How well do first-principles methods describe Li4(OH)3Br (P21/m)?

Volume: lab: 12.19 Å³/atom (diffraction) | calculated: GGA-PBEsol 11.81 Å³/atom; HSE 12.21 Å³/atom; MACE-MPA-0 (machine-learned potential) 12.94 Å³/atom; PW91 12.48 Å³/atom; r²SCAN 11.95 Å³/atom; GGA-PBE 12.37 Å³/atom; SevenNet-0 (machine-learned potential) 12.47 Å³/atom